Computed values

| Compound | Symmetry | Case | Method | Remark | Result | experimental value |
|---|---|---|---|---|---|---|
| Hf₄ZrSe₉Te | P3m1 | - | r²SCAN+rVV10 | - | mean density of states in a window of roughly ±0.4 eV centred on EF 0.094 states/eV per atom | - |
| Pt₃CoGeSi₃ | Pm | at 16 GPa | PET-OMat-S (machine-learned potential) | - | mean atomic volume 13.7 Å³/atom | - |
| SnSi5 | P21/m | -2% biaxial strain in the (001) plane | DFT (LDA) | - | calculated VBM–CBM gap 0.00 eV | - |
| HfZrCu₂Si₄ | P4mm | - | PET-OMat-S (machine-learned potential) | - | K0 128 GPa | - |
| LaNbO₄ | P4̄m2 | - | r²SCAN+D3(BJ)-ATM | - | formation energy -3.08 eV/atom | - |
| MoN | P6₃/mmc | - | DFT-PBEsol | without LO-TO splitting | top zone-centre optical mode 612 1/cm | - |
| ScMn4Al8 | I4/mmm | - | revPBE | - | mean atomic volume 14.4 Å³/atom | volume = 14.99 Å³/atom (diffraction) |
| Cu2ZnTiS4 | Pmn21 | - | PBE0 | - | calculated VBM–CBM gap 2.59 eV | - |
| LiInHf2O6 | R3 | -2% uniaxial strain along [0001] | DFT-PBEsol | - | mean atomic volume 11.9 Å³/atom | - |
| Ge₂STe | Cm | - | DFT-PBE | doubtful: the result may have an error that comes from the set-up or the analysis | maximum distance from Ge to its first-shell neighbors 3.208 Å | - |
| Heusler LiAg₂Sn | - | - | r²SCAN+rVV10 | - | formation energy -0.21 eV/atom | - |
| zinc blende SnC | - | at 4 GPa | DFT-PBE | - | unit-cell edge length a 5.038 Å; ρ_calc 6.791 g/cm^3; mean nearest-neighbour distance 2.181 Å; distance from carbon to the closest atom in its first coordination shell 2.181 Å; maximum distance from C to its first-shell neighbors 2.181 Å; relative volume variation -3.002 % | - |
| C | Fmmm | +1% uniaxial strain along [100] | GFN1-xTB (tight binding) | without LO-TO splitting | top zone-centre optical mode 1484 1/cm | C (Fmmm): highest zone-centre phonon = 1584 cm⁻¹ (nanostructure, Raman) |
| SnBi₂Sb₂Te₇ | P3m1 | +2.4% biaxial strain in the (0001) plane | PBE0@PBE | doubtful: the step to a band edge, which was taken from another method's bands, may not hold here | calculated smallest valence-to-conduction band gap at the same k-point 0.638 eV | - |
| wurtzite MgTe | P6₃mc | +0.5% biaxial strain in the (0001) plane | DFT-PBEsol | - | mh* (harmonic average over directions) 0.439 mₑ | - |
| Ba2FeNbO6 | P4/mmm | started as P4/mmm | DFT-PBEsol | not the ground state | mean density of states in a window of roughly ±0.2 eV centred on EF 0.262 states/eV per atom; spin polarization ratio near the Fermi energy -41.08 %; maximum local spin moment 3.254 μB | - |
| ZrGeO₄ | Cmmm | - | DFT-PBE | - | calculated smallest valence-to-conduction band gap at the same k-point 1.298 eV | - |
| RuMo₂Al | Fm3̄m | - | MACE-MPA-0 (machine-learned potential) | without LO-TO splitting | top zone-centre optical mode 306 1/cm | - |
| Sn₃GeSi₂N₈ | Pm | +1.5% biaxial strain in the (100) plane | DFT-r2SCAN | - | maximum distance from Ge to its first-shell neighbors 1.891 Å; out-of-plane strain normal to (100) -1.165 % | - |
| AlVC2 | P3m1 | +2% biaxial strain in the (0001) plane, other dimensions held | DFT (LDA) | - | mean density of states in a window of roughly ±0.2 eV centred on EF 0.288 states/eV per atom | - |
| thortveitite-type In₂Si₂O₇ | - | +1.2% uniaxial strain along [100] | DFT-PBEsol | - | mean atomic volume 12.1 Å³/atom | unstrained In2Si2O7 (C2/m): volume = 11.89 Å³/atom (300 K, diffraction) |
| BaSrO₂₀ | P422 | -2% uniaxial strain along [110] | DFT (LDA) | - | mean density of states in a window of roughly ±0.4 eV centred on EF 0.579 states/eV per atom | - |
| Hf₃ZrO₈ | P4̄2m | -1% uniaxial strain along [001] | HSE06@PBE | - | calculated smallest valence-to-conduction band gap at the same k-point 6.458 eV | - |
| AuHg3 | Pm-3n | - | DFT-PBE | - | mean atomic volume 23.2 Å³/atom | - |